DFT results

rhombohedral In₃Ga₂Sb₅ [R3m] | GGA-PBEsol | lattice constant a: 4.499 Å | c-axis length: 55.15 Å | theoretical density: 5.630 g/cm^3 | ⟨dNN⟩: 2.719 Å | shortest Sb–neighbor distance in the first coordination shell: 2.650 Å | maximum first-shell Sb–neighbour separation r_max: 2.821 Å
Sr2HfSnO6 [C2/m], at 4.5 GPa | GGA-PBE | lattice constant a: 9.936 Å | lattice constant b: 5.748 Å | c-axis length: 5.782 Å | theoretical density: 7.025 g/cm^3 | ⟨dNN⟩: 2.151 Å | shortest Sn–neighbor distance in the first coordination shell: 2.067 Å
hexagonal Hf₅Ga₃ [P6₃/mcm], biaxially strained by +2.4% in the (0001) plane | r2SCAN meta-GGA | lattice constant a: 8.134 Å | c-axis length: 5.593 Å | theoretical density: 11.42 g/cm^3 | ⟨dNN⟩: 2.781 Å | shortest Ga–neighbor distance in the first coordination shell: 2.775 Å | maximum first-shell Ga–neighbour separation r_max: 3.319 Å; vs observed: unstrained Hf5Ga3 (P63/mcm): a = 7.962, c = 5.677 Å (diffraction)
monoclinic Pt₂PdNiGe₄ [Pm] | GGA-PBE | lattice constant a: 5.688 Å | lattice constant b: 3.661 Å | c-axis length: 6.157 Å | theoretical density: 10.96 g/cm^3 | ⟨dNN⟩: 2.468 Å | angle between the a and c axes of the conventional cell: 90.02 degrees
Li4Fe4PAs3 [Amm2] | GGA-PBEsol | lattice constant a: 3.711 Å | lattice constant b: 7.420 Å | c-axis length: 12.02 Å | theoretical density: 5.086 g/cm^3 | ⟨dNN⟩: 2.383 Å
GeSiO4 [P21], at 8 GPa | r2SCAN meta-GGA | lattice constant a: 4.437 Å | lattice constant b: 7.839 Å | c-axis length: 4.831 Å | theoretical density: 3.644 g/cm^3 | ⟨dNN⟩: 1.622 Å | shortest Si–neighbor distance in the first coordination shell: 1.590 Å
HgZnSe2 [P3m1] | GGA-PBEsol | lattice constant a: 4.145 Å | c-axis length: 6.877 Å | theoretical density: 6.880 g/cm^3 | ⟨dNN⟩: 2.503 Å
monoclinic FeNbO₂S₂ [Pm], P = 8 GPa | GGA-PBEsol | lattice constant a: 4.738 Å | lattice constant b: 3.317 Å | c-axis length: 4.771 Å | theoretical density: 5.425 g/cm^3 | ⟨dNN⟩: 1.973 Å | mean distance between the iron site and the 6 closest atoms: 2.074 Å
orthorhombic AlB₅P₆ [Amm2] | PBE+D3(BJ) | lattice constant a: 6.831 Å | lattice constant b: 3.280 Å | c-axis length: 17.50 Å | theoretical density: 2.261 g/cm^3 | ⟨dNN⟩: 1.883 Å | shortest B–neighbor distance in the first coordination shell: 1.787 Å
trigonal WMoN₂ [P3̄m1] | GGA-PBE | lattice constant a: 2.856 Å | c-axis length: 5.754 Å | theoretical density: 12.57 g/cm^3 | ⟨dNN⟩: 2.186 Å
trigonal VHfSSe₃ [P3m1], ε_[112̄0] = -2%, uniaxial | PBE+D3(BJ) | lattice constant a: 3.515 Å | c-axis length: 11.77 Å | theoretical density: 6.648 g/cm^3 | ⟨dNN⟩: 2.525 Å | shortest Hf–neighbor distance in the first coordination shell: 2.501 Å | maximum first-shell Hf–neighbour separation r_max: 2.648 Å
monoclinic In₂GaN₃ [Cc] | GGA-PBE | lattice constant a: 10.38 Å | lattice constant b: 6.001 Å | c-axis length: 6.549 Å | theoretical density: 6.516 g/cm^3 | ⟨dNN⟩: 2.037 Å | angle between the a and c axes of the conventional cell: 121.5 degrees
hexagonal Ba₃ZrRu₂O₉ [P6₃/mmc], biaxially strained by -2.4% in the (0001) plane | GGA-PBEsol | lattice constant a: 5.621 Å | c-axis length: 14.49 Å | theoretical density: 7.112 g/cm^3 | ⟨dNN⟩: 2.146 Å | shortest O–neighbor distance in the first coordination shell: 1.965 Å | maximum first-shell O–neighbour separation r_max: 2.060 Å; vs observed: unstrained Ba3ZrRu2O9 (P63/mmc): a = 5.783, c = 14.251 Å (diffraction)
orthorhombic Ge₃Si₅ [Pmm2], biaxially strained by +4.5% in the (001) plane | GGA-PBEsol | lattice constant a: 4.087 Å | lattice constant b: 8.169 Å | c-axis length: 5.314 Å | theoretical density: 3.354 g/cm^3 | ⟨dNN⟩: 2.423 Å | shortest Ge–neighbor distance in the first coordination shell: 2.444 Å
monoclinic W₃MoS₄Se₄ [Cm], biaxially strained by -1.6% in the (100) plane | PBE+D3(BJ) | lattice constant a: 25.73 Å | lattice constant b: 3.164 Å | c-axis length: 5.469 Å | theoretical density: 8.297 g/cm^3 | ⟨dNN⟩: 2.436 Å | shortest S–neighbor distance in the first coordination shell: 2.388 Å
gamma-indium monoselenide [R3m], ε_[112̄0] = +1.5%, uniaxial | PBE+D3(BJ) | lattice constant a: 4.039 Å | c-axis length: 24.80 Å | theoretical density: 5.458 g/cm^3 | ⟨dNN⟩: 2.661 Å | shortest In–neighbor distance in the first coordination shell: 2.660 Å | maximum first-shell In–neighbour separation r_max: 2.795 Å; vs observed: unstrained InSe (rhombohedral, R3m): a = 4 Å (X-ray diffraction), density 5.53 g/cm³